In4Ga3P6Sb (R3m) by DFT-r2SCAN -> VRH shear modulus G 37.59 GPa, E_Hill 95.42 GPa, elastic tensor component C11 123.5 GPa, elastic tensor component C12 44.38 GPa, elastic tensor component C13 36.25 GPa, elastic tensor component C33 139.8 GPa
ordered Hg0.8Zn0.2Se0.8Te0.2 (Imm2) by SevenNet-l3i5 (machine-learned potential) -> VRH shear modulus G 13.58 GPa, E_Hill 36.84 GPa, isotropic Poisson ratio (VRH) 0.357, aggregate compressional wave velocity V_P 2.923 km s⁻¹, isotropic aggregate V_S 1.380 km s⁻¹, Debye temperature from elastic constants 147.9 K
La3CP (Cmcm) by PET-OMAD-S (machine-learned potential) -> VRH shear modulus G 35.75 GPa, E_Hill 91.60 GPa, isotropic Poisson ratio (VRH) 0.281, aggregate compressional wave velocity V_P 4.218 km s⁻¹, isotropic aggregate V_S 2.328 km s⁻¹, Debye temperature from elastic constants 271.0 K
Sc3RuGa2Zn3 (P-62m) by PET-OMat-S (machine-learned potential) -> VRH shear modulus G 35.85 GPa, E_Hill 94.76 GPa, elastic tensor component C11 124.4 GPa, elastic tensor component C12 67.62 GPa, elastic tensor component C13 71.03 GPa, elastic tensor component C33 129.0 GPa
ScSiTe3 (R-3) by SevenNet-0+D3(BJ) (machine-learned potential) -> VRH shear modulus G 11.32 GPa, E_Hill 30.27 GPa, elastic tensor component C11 60.29 GPa, elastic tensor component C12 24.60 GPa, elastic tensor component C13 19.46 GPa, elastic tensor component C33 39.20 GPa
C12H18Cd2Cl4N6Te2 (P-1) by r²SCAN+D3(BJ) -> VRH shear modulus G 4.91 GPa, E_Hill 13.00 GPa, isotropic Poisson ratio (VRH) 0.323
Co-Pt-Pd compound Co4PtPd3 (R3m) by MACE-MPA-0 (machine-learned potential) -> VRH shear modulus G 77.51 GPa, E_Hill 204.4 GPa, elastic tensor component C11 318.6 GPa, elastic tensor component C12 138.0 GPa, elastic tensor component C13 113.6 GPa, elastic tensor component C33 323.7 GPa
hafnium gallium arsenide (Hf6GaAs2) (P3) by MACE-MPA-0 (machine-learned potential) -> VRH shear modulus G 61.79 GPa, E_Hill 161.1 GPa, elastic tensor component C11 202.5 GPa, elastic tensor component C12 98.16 GPa, elastic tensor component C13 109.3 GPa, elastic tensor component C33 192.8 GPa
FeCoPd5 (R3m) by PET-OMat-S (machine-learned potential) -> VRH shear modulus G 60.78 GPa, E_Hill 161.4 GPa, elastic tensor component C11 250.6 GPa, elastic tensor component C12 118.3 GPa, elastic tensor component C13 95.74 GPa, elastic tensor component C33 283.9 GPa
zirconium iron germanide (Zr4Fe7Ge6) (Im-3m) by MACE-MPA-0 (machine-learned potential) -> VRH shear modulus G 77.98 GPa, E_Hill 196.4 GPa, elastic tensor component C11 229.3 GPa, elastic tensor component C12 89.33 GPa, elastic tensor component C44 83.81 GPa, isotropic Poisson ratio (VRH) 0.259
Rh-Pd compound RhPd3 (Pmmn) by MACE-MPA-0 (machine-learned potential) -> VRH shear modulus G 54.94 GPa, E_Hill 147.7 GPa, isotropic Poisson ratio (VRH) 0.344, aggregate compressional wave velocity V_P 4.477 km s⁻¹, isotropic aggregate V_S 2.182 km s⁻¹, Debye temperature from elastic constants 294.7 K
Sr3ZnSb2O9 (P-3m1) by PET-OMat-S (machine-learned potential) -> VRH shear modulus G 53.84 GPa, E_Hill 142.0 GPa, elastic tensor component C11 222.2 GPa, elastic tensor component C12 88.00 GPa, elastic tensor component C13 78.15 GPa, elastic tensor component C33 241.8 GPa
molybdenum silicide (Mo3Si2) (P4/mbm) by PET-OMat-S (machine-learned potential) -> VRH shear modulus G 69.05 GPa, E_Hill 187.1 GPa, elastic tensor component C11 279.1 GPa, elastic tensor component C12 199.5 GPa, elastic tensor component C13 171.7 GPa, elastic tensor component C33 292.4 GPa
platinum aluminum germanide (Pt7AlGe2) (I4/mmm) by PET-OMat-S (machine-learned potential) -> VRH shear modulus G 58.48 GPa, E_Hill 158.9 GPa, elastic tensor component C11 247.8 GPa, elastic tensor component C12 168.9 GPa, elastic tensor component C13 157.3 GPa, elastic tensor component C33 223.3 GPa
Zr-Ti-Cr compound Zr2Ti3Cr (R-3m) by PET-OMat-S (machine-learned potential) -> VRH shear modulus G 19.76 GPa, E_Hill 55.60 GPa, elastic tensor component C11 130.7 GPa, elastic tensor component C12 67.89 GPa, elastic tensor component C13 89.98 GPa, elastic tensor component C33 149.9 GPa
B4NP2As (P3m1) by SG4 -> VRH shear modulus G 74.88 GPa, E_Hill 197.3 GPa, elastic tensor component C11 287.6 GPa, elastic tensor component C12 170.2 GPa, elastic tensor component C13 49.76 GPa, elastic tensor component C33 517.6 GPa
barium scandium rhodium oxide (BaScRhO6) (P312) by MACE-MPA-0 (machine-learned potential) -> VRH shear modulus G 17.99 GPa, E_Hill 49.49 GPa, elastic tensor component C11 114.5 GPa, elastic tensor component C12 79.43 GPa, elastic tensor component C13 47.29 GPa, elastic tensor component C33 66.81 GPa
Zn-Ta-Ni compound ZnTaNi2 (P4/mmm) by SevenNet-l3i5 (machine-learned potential) -> VRH shear modulus G 42.19 GPa, E_Hill 117.6 GPa, elastic tensor component C11 223.8 GPa, elastic tensor component C12 153.2 GPa, elastic tensor component C13 172.3 GPa, elastic tensor component C33 228.6 GPa
Mg2SiO4 (magnesium orthosilicate) (I4/mmm) by DFT-PBEsol (remark: doubtful) -> VRH shear modulus G 33.09 GPa, E_Hill 93.96 GPa, elastic tensor component C44 1.10 GPa, isotropic Poisson ratio (VRH) 0.420; vs experiment: Mg2SiO4 (Pnma): Young's modulus = 198 GPa (296 K, from the bulk modulus and Poisson's ratio measured by Chung); Mg2SiO4 (orthorhombic, Pnma): Poisson's ratio = 0.239 (polycrystal, 293 K); Mg2SiO4 (α, olivine, Pnma): shear modulus = 81.1 GPa (ultrasonic)
Na2TlSbO4 (I-42m) by SevenNet-l3i5 (machine-learned potential) (remark: doubtful: the cell is unstable against strain in DFT) -> VRH shear modulus G 12.19 GPa, E_Hill 32.61 GPa, elastic tensor component C11 72.97 GPa, elastic tensor component C12 29.42 GPa, elastic tensor component C13 29.96 GPa, elastic tensor component C33 27.87 GPa
ordered ScSb0.5As0.5 (R-3m) by MACE-MPA-0 (machine-learned potential) -> VRH shear modulus G 44.13 GPa, E_Hill 110.1 GPa, elastic tensor component C11 123.6 GPa, elastic tensor component C12 36.86 GPa, elastic tensor component C13 53.57 GPa, elastic tensor component C33 119.0 GPa
BaSr2GaO4F (I4/mcm) by SevenNet-l3i5+D3(BJ) (machine-learned potential) -> VRH shear modulus G 54.44 GPa, E_Hill 135.5 GPa, elastic tensor component C11 149.0 GPa, elastic tensor component C12 51.63 GPa, elastic tensor component C13 54.23 GPa, elastic tensor component C33 181.4 GPa
Hf-Mn-Co-Sn compound HfMnCoSn (F-43m) by DFT-r2SCAN -> VRH shear modulus G 113.8 GPa, E_Hill 283.5 GPa, elastic tensor component C11 336.1 GPa, elastic tensor component C12 110.5 GPa, elastic tensor component C44 114.5 GPa
Al4B2As5Sb (P3m1), on the lattice of Ga4B2As5Sb by DFT-r2SCAN -> VRH shear modulus G 45.60 GPa, E_Hill 115.5 GPa, elastic tensor component C11 137.2 GPa, elastic tensor component C12 50.44 GPa, elastic tensor component C13 43.83 GPa, elastic tensor component C33 197.6 GPa
Pd3Ta2S8 (P-3m1) by PET-OMat-S+D3(BJ) (machine-learned potential) -> VRH shear modulus G 7.63 GPa, E_Hill 20.44 GPa, elastic tensor component C11 32.21 GPa, elastic tensor component C12 13.58 GPa, elastic tensor component C13 17.92 GPa, elastic tensor component C33 27.37 GPa
In5N4Sb (R3m) by MACE-MPA-0 (machine-learned potential) -> VRH shear modulus G 20.81 GPa, E_Hill 55.12 GPa, elastic tensor component C11 118.5 GPa, elastic tensor component C12 59.71 GPa, elastic tensor component C13 17.36 GPa, elastic tensor component C33 73.93 GPa
ordered HfW0.5Mo0.5Cr (C2/m) by MACE-MPA-0 (machine-learned potential) -> VRH shear modulus G 74.19 GPa, E_Hill 198.4 GPa, isotropic Poisson ratio (VRH) 0.337, aggregate compressional wave velocity V_P 4.943 km s⁻¹, isotropic aggregate V_S 2.450 km s⁻¹, Debye temperature from elastic constants 321.0 K
La2YBiO4Te2 (Amm2) by SevenNet-l3i5 (machine-learned potential) -> VRH shear modulus G 22.51 GPa, E_Hill 60.13 GPa, isotropic Poisson ratio (VRH) 0.336, aggregate compressional wave velocity V_P 3.630 km s⁻¹, isotropic aggregate V_S 1.805 km s⁻¹, Debye temperature from elastic constants 216.8 K
CaGeAs2O8 (C2/m) by SevenNet-l3i5 (machine-learned potential) -> VRH shear modulus G 43.44 GPa, E_Hill 105.4 GPa, isotropic Poisson ratio (VRH) 0.213, aggregate compressional wave velocity V_P 5.373 km s⁻¹, isotropic aggregate V_S 3.245 km s⁻¹, Debye temperature from elastic constants 453.1 K
Co-Sn compound Co7Sn (Fm-3m) by PET-OMat-S (machine-learned potential) -> VRH shear modulus G 73.24 GPa, E_Hill 190.5 GPa, elastic tensor component C11 214.8 GPa, elastic tensor component C12 131.5 GPa, elastic tensor component C44 106.9 GPa, isotropic Poisson ratio (VRH) 0.301
manganese iron silicide (Mn2FeSi) (P4/mmm) by MACE-MPA-0 (machine-learned potential) -> VRH shear modulus G 67.06 GPa, E_Hill 172.6 GPa, elastic tensor component C11 182.2 GPa, elastic tensor component C12 87.58 GPa, elastic tensor component C13 127.9 GPa, elastic tensor component C33 169.6 GPa
Co4Ta2Si3Ge (Amm2) by PET-OMat-S (machine-learned potential) -> VRH shear modulus G 79.83 GPa, E_Hill 211.1 GPa, isotropic Poisson ratio (VRH) 0.322, aggregate compressional wave velocity V_P 5.634 km s⁻¹, isotropic aggregate V_S 2.886 km s⁻¹, Debye temperature from elastic constants 408.6 K